Simulation summary

Ga₂Si₂O₇ (C2/m) by DFT-PBEsol → calculated electronic band gap 3.65 eV
Sc3CoAl3Ge2 (P-62m) by DFT-HSE06 → calculated electronic band gap 0.00 eV
ZnAlNO (Pmc2₁) by DFT-HSE06 → calculated electronic band gap 3.43 eV
TiSHI (R3m) by HSE06+D3 → calculated electronic band gap 1.51 eV
WCu3 (Pmmn), on the lattice of WNi3 by TM → calculated electronic band gap 0.00 eV
Ta₄WTe₁₀ (R3m) by r2SCAN+rVV10 → calculated electronic band gap 0.00 eV
MnFe₂Ni (P4/mmm), -1.6% biaxial strain in the (001) plane by PBEsol+DMFT → calculated electronic band gap 0.00 eV
BaMgSeSO₈ (R3), at 5 GPa by DD-RSH-CAM → calculated electronic band gap 9.31 eV
Au₈Zn₂In (C2/m) by DFT-r2SCAN → calculated electronic band gap 0.00 eV
Ba2ScTaO6 (Pmm2) by PBE0 → calculated electronic band gap 3.24 eV [observed: Ba2ScTaO6 (Fm-3m): band gap 4.66 eV (powder, diffuse reflectance)]
Sc₂SeO₅ (Aem2) by HSE06+D3(BJ) → calculated electronic band gap 5.06 eV
rhombohedral perovskite LaAlO₃, +2% biaxial strain in the (10-10) plane by DFT-HSE06 → calculated electronic band gap 5.33 eV [observed: unstrained LaAlO3 (perovskite, R-3c): band gap 5.6 eV]
Ti₆PdSe₂ (P6̄2m), on the lattice of Zr6PdSe2 by HSEsol → calculated electronic band gap 0.00 eV
CdSe (R3̄m), on the lattice of CdTe by M06-SX → calculated electronic band gap 1.48 eV [observed: unstrained CdSe (phase not stated): band gap 1.74 eV (bulk, direct)]
AgCuHgSnTe₄ (I4̄), +1.5% uniaxial strain along [100] by DFT-HSE06 → calculated electronic band gap 0.23 eV
β-GaSe (P63/mmc), +1% uniaxial strain along [0001], other dimensions held by r2SCAN+D3(BJ) → calculated electronic band gap 1.51 eV [observed: unstrained GaSe (P63/mmc): band gap 2.0 eV]
NaScSe₂ (P3m1) by DFT-r2SCAN → calculated electronic band gap 1.94 eV
MgY₃Rh₃Zn₂ (Amm2) by DFT-HSE06 → calculated electronic band gap 0.00 eV
C₂₀H₁₆Br₂ (P1̄), -1.6% biaxial strain in the (001) plane by HSE06+D3 → calculated electronic band gap 4.19 eV
In₂AlN₂As (P3m1), +2% biaxial strain in the (0001) plane, other dimensions held by DFT-HSE06 → calculated electronic band gap 0.00 eV
Mg₈SSe₇ (P3m1), -1.5% biaxial strain in the (0001) plane by GLLB-SC → calculated electronic band gap 5.06 eV
Mg₃P₂ (C2/m), -2.4% biaxial strain in the (001) plane, other dimensions held by DD-PBE0 → calculated electronic band gap 1.98 eV [observed: unstrained Mg3P2 (Ia-3): band gap 1.6 eV (approximate value)]
C₅H₆N₂O₄ (P1̄), at 3 GPa by DFT (LDA) → calculated electronic band gap 2.99 eV
ScV₂B₆ (P6/mmm) by DFT-HSE06 → calculated electronic band gap 0.00 eV